First-principles data

S2Se4Sn3 [P-3m1], ordering with P-3m1 symmetry, 33% of pairs unlike
functional: PBE+D3(BJ)
volume: 24.5 Å³/atom

AlAs3Ga2 [Imm2], under biaxial strain of +2% in the (001) plane, other dimensions fixed
functional: SevenNet-l3i5 (machine-learned potential)
remark: without LO-TO splitting
ω_max(Γ): 311 cm⁻¹

F2OTi [P4/mmm], under 6 GPa
functional: PBE
volume: 13.7 Å³/atom

O6SnSr2Ti [Fm-3m], under 15 GPa
functional: PBEsol
direction-averaged hole mass mh (harmonic mean): 1.014 m₀

Na3Nb2O9Ta [Cm]
functional: PBEsol
volumetric mass density: 5.202 g/cm³
average distance from each atom to its closest neighbor: 2.037 angstrom
unit-cell parameter a: 5.582 angstrom
lattice constant b: 16.71 angstrom
c lattice constant: 3.968 angstrom
cell angle beta (conventional cell): 90.32 deg

Ca2MgPdZn [Imm2]
functional: PBEsol
electronic density of states near the Fermi level (within about 0.2 eV): 0.587 states/eV per atom

3R-MoS2 [R3m], -1% biaxial strain in the (0001) plane
functional: non-SCC DFTB+LJ (tight binding)
electron effective mass: 0.96 m₀
lab value: MoS2 (P63/mmc): electron mass = 0.85 m_e (approximate, electron-doped surface layer, density of order 1e13 cm-2, ARPES)

AlIn2Sb3 [Imm2]
functional: MACE-MPA-0 (machine-learned potential)
remark: without LO-TO splitting
ω_max(Γ): 291 cm⁻¹

K2Pb2Se5 [C2/c]
functional: PET-OMat-S (machine-learned potential)
volume: 31.5 Å³/atom

CsLuS2 [P6_3/mmc], biaxially strained by -1.5% in the (0001) plane
functional: PBEsol
unit-cell parameter a: 3.894 angstrom
c lattice constant: 15.92 angstrom
volumetric mass density: 5.911 g/cm³
average distance from each atom to its closest neighbor: 2.854 angstrom
d_min(Cs–first shell): 3.380 angstrom
d_max from Cs to its first coordination shell: 3.380 angstrom
lab value: unstrained CsLuS2 (P63/mmc): a = 3.98 Å

MgCd2Zn3O6 [Cm]
functional: MACE-MPA-0 (machine-learned potential)
volume: 13.8 Å³/atom

S3Se5Ti3W [Pm]
functional: PBEsol
electronic density of states near the Fermi level (within about 0.4 eV): 0.496 states/eV per atom

Ge2Sc2Te5 [P-3m1]
functional: HSEsol
calculated minimum direct band gap: 1.150 eV

AlGaO3 [R3], biaxially strained by +2.25% in the (0001) plane
functional: PBE
volume: 10.2 Å³/atom

Na2O4SiZn [C222_1]
functional: r2SCAN
remark: doubtful
direction-averaged hole mass mh (harmonic mean): 2.983 m₀

α-Si3N4 [P31c]
functional: PBEsol
electron effective mass: 0.69 m₀
lab value: Si3N4 (amorphous): electron mass = 0.5 m_e (film, approximate value)

ScNbO4 [P-4m2], at 6 GPa
functional: PBE
volume: 10.5 Å³/atom

AgBiO2 [P4mm], under 1.5 GPa
functional: PBE+D3(BJ)
volume: 14.8 Å³/atom

MgS2Sn [P4/nmm], under 4 GPa
functional: optB88-vdW
electron effective mass: 0.46 m₀

GeRu [Pm-3m]
functional: PBEsol
unit-cell parameter a: 2.999 angstrom
volumetric mass density: 10.69 g/cm³
average distance from each atom to its closest neighbor: 2.597 angstrom
d_min(Ge–first shell): 2.597 angstrom
d_max from Ge to its first coordination shell: 2.597 angstrom

B20 MnSi [P213], +2% biaxial strain in the (111) plane
functional: PBE
electronic density of states near the Fermi level (within about 0.2 eV): 0.649 states/eV per atom
spin polarisation near the Fermi level: -50.50 %
largest on-site spin moment: 1.044 μB
elastic strain energy: 12.08 meV atom⁻¹
mean in-plane normal stress in the tension-positive convention: 8.182 GPa
lab value: unstrained MnSi (B20, P213): ordered moment = 0.4 μB (for Mn, approximate, low-temperature helical phase)

ordered Hf0.75Zr0.25Se2 [P-42m]
functional: PBEsol
remark: without LO-TO splitting
ω_max(Γ): 235 cm⁻¹

NbO2 [R3m], at 8 GPa
functional: r2SCAN
electronic density of states near the Fermi level (within about 0.2 eV): 0.738 states/eV per atom
Fermi-surface average of vF: 2.348 10⁵ m/s

CdS2Sn, sheet, keeping the SnCdSe2 lattice
functional: HSE06@PBE
calculated minimum direct band gap: 2.458 eV

INNi3Sn2 [R3m], -1.5% [1-100] uniaxial strain
functional: PBEsol
c lattice constant: 12.37 angstrom
volumetric mass density: 7.763 g/cm³
average distance from each atom to its closest neighbor: 2.095 angstrom
d_min(Sn–first shell): 2.259 angstrom
d_max from Sn to its first coordination shell: 2.726 angstrom
mean transverse strain ε_trans: 0.501 %

Y6ScAlN8 [C2/m], -2% uniaxial strain along [001]
functional: PBEsol
unit-cell parameter a: 21.90 angstrom
lattice constant b: 3.361 angstrom
c lattice constant: 5.700 angstrom
volumetric mass density: 5.702 g/cm³
average distance from each atom to its closest neighbor: 2.320 angstrom
d_min(Al–first shell): 2.222 angstrom

fcc Cu, biaxially strained by -1.5% in the (110) plane
functional: GFN1-xTB (tight binding)
elastic strain energy: 0.753 meV atom⁻¹
mean in-plane normal stress in the tension-positive convention: -0.899 GPa

GeO8Si2Sn [P3m1]
functional: PBE
remark: doubtful
direction-averaged hole mass mh (harmonic mean): 2.444 m₀

ordered PtGe0.5Si0.5 [Pmc2_1], biaxially strained by -3% in the (001) plane
functional: PW91
electronic density of states near the Fermi level (within about 0.2 eV): 0.258 states/eV per atom

Ag6InSn [P4/mmm], biaxially strained by -3% in the (001) plane
functional: r2SCAN
unit-cell parameter a: 5.744 angstrom
c lattice constant: 4.433 angstrom
volumetric mass density: 9.999 g/cm³
average distance from each atom to its closest neighbor: 2.864 angstrom
d_min(Ag–first shell): 2.856 angstrom
d_max from Ag to its first coordination shell: 3.014 angstrom

TiSi5N8 [I-4]
functional: rev-vdW-DF2
calculated minimum direct band gap: 2.781 eV

HgPbS2 [R3m]
functional: LDA
volumetric mass density: 6.798 g/cm³
average distance from each atom to its closest neighbor: 2.589 angstrom
unit-cell parameter a: 4.159 angstrom
c lattice constant: 23.09 angstrom
mean distance between the mercury site and the 4 closest atoms: 2.533 angstrom